rhombohedral CaZr4S8 (R-3m, #166) by r2SCAN+rVV10 => energy cost of the most favourable interchange of two atoms of different species 0.96 eV
orthorhombic Dy3NSe3 (Pnma, #62) by r2SCAN+rVV10 => DOS effective mass of electrons mde 0.66 m₀, hole density-of-states effective mass 1.91 m₀, minimum energy separation to the next conduction band for states near the CBM 0.20 eV, minimum directional electron effective mass 0.21 m₀, maximum directional electron effective mass 1.46 m₀, energy separation between the CBM and the opposite-spin conduction band edge 0.00 eV
CaY2S4 (Pnma) by DD-r2SCANH with spin-orbit coupling => DD-r2SCANH minimum direct gap minus fundamental gap 0.00 eV
Th3As4 (I-43d) by r2SCAN+rVV10 => density ρ 9.47 g/cc, energy above the convex hull of competing phases -120 meV/atom, cohesive energy per atom 6.04 eV per atom
BiMgSe2I (C2/m), (001) surface by DFT-r2SCAN => specific surface energy 0.15 J/m^2
triclinic Sn7MoO16 (P-1, #2) by DFT-r2SCAN => B0 231 GPa
rhombohedral Rh3AsSe7 (R3, #146) by r2SCAN+rVV10 => atomic volume 19.3 Å³ per atom
tetragonal BaLaH5 (I4_1md, #109), (110)-oriented surface by G0W0 from r2SCAN, with the vacuum from r2SCAN (remark: a learned potential puts a cut that couldn't be used 0.11 J/m² lower; the crystal distorts in a learned potential) => electron affinity from one-shot GW 1.91 eV, IP (G0W0, most stable surface) 4.94 eV
monoclinic Ag2MgGeS4 (Pc, #7) by DFT-HSE06 => theoretical minimum direct energy gap 2.57 eV, theoretical band gap with SOC 2.56 eV
monoclinic C2SO4F4 (P2_1/c, #14), (11-1)-oriented surface by r2SCAN+rVV10 => specific surface energy 0.12 J/m^2
tetragonal Be3As2 (I4_1/acd, #142), no spin by r2SCAN+rVV10 => theoretical Eg 1.01 eV
La5O2NS4 (C2/m) by DFT-r2SCAN => theoretical Eg 1.71 eV
wurtzite LiBr by DFT-HSE06 => theoretical minimum direct energy gap 6.21 eV; vs lab value: LiBr (Fm-3m): band gap = 7.6 eV
tetragonal Li2BaSiSe4 (I-42m, #121) by DFT-HSE06 => theoretical Eg 2.85 eV; vs lab value: band gap = 2.47 eV (tetragonal)
Mn6AlGe (C2/m), (31-2) surface by DFT-r2SCAN => specific surface energy 1.43 J/m^2
cubic Cs2AgBiF6 (Fm-3m, #225) by optB86b-vdW => formation energy from the elements -2.41 eV per atom
SrPrInO4 (P212121) by DFT-r2SCAN => single-particle level of the hole polaron measured from the VBM 1.44 eV, self-trapping energy of the hole polaron 0.311 eV
cubic Ta3Al2N (P4_132, #213), B at an interstitial site by DFT-r2SCAN => B-induced change in net cell magnetic moment (one atom added) 0.00 μB
tetragonal RhSn2 (I4/mcm, #140) by DFT-r2SCAN => atomic volume 19.7 Å³ per atom; vs lab value: volume = 19.37 Å³/atom (diffraction)
trigonal HfTaN (P3m1, #156), (01-11)-oriented surface by DFT-r2SCAN => adsorption energy E_ads of O at the r2SCAN level -3.491 eV
monoclinic Sr2Pd2Si (C2/c, #15) by r2SCAN+rVV10 => density ρ 5.99 g/cc, energy above the convex hull of competing phases 50 meV/atom, cohesive energy per atom 4.21 eV per atom, density of states at the Fermi level 0.55 per eV per atom
Nb2Ni3Si (P63/mmc), (10-12) surface by DFT-r2SCAN => electron work function 4.00 eV
orthorhombic Na2TeO4 (Pbcn, #60) by DFT-HSE06 => theoretical Eg 4.00 eV
tetragonal WSi2, (110)-oriented surface by DFT-r2SCAN => specific surface energy 2.43 J/m^2
CdZnO2 (R-3m) by DFT-r2SCAN => theoretical Eg 0.58 eV
rhombohedral Ba24Nb15TeO64 (R3m, #160) by DFT-r2SCAN => atomic volume 17.5 Å³ per atom
monoclinic Mg3Al2N4 (C2/c, #15) by DD-r2SCANH => DD-r2SCANH minimum direct gap minus fundamental gap 0.00 eV
orthorhombic Ca5Ge2As6 (Pbam, #55), (100)-oriented surface by DFT-r2SCAN => ionization energy 3.10 eV
monoclinic Sr3Al2As4 (C2/c, #15) by r2SCAN+rVV10 => formation energy from the elements -1.17 eV per atom
orthorhombic Ta3GaN (Cmcm, #63), (130)-oriented surface by RPBE => H adsorption energy (RPBE) -0.71 eV
trigonal Ti4MoCo (P3m1, #156) by DFT-r2SCAN => density ρ 6.24 g/cc, energy above the convex hull of competing phases 80 meV/atom, cohesive energy per atom 4.95 eV per atom, density of states at the Fermi level 0.93 per eV per atom
Cs2Zn3S4 (Ibam) by NEVPT2 => E(⁴T_1(F)) of Co²⁺ 0.787 eV, Co²⁺ ⁴T_1(P) band position 2.31 eV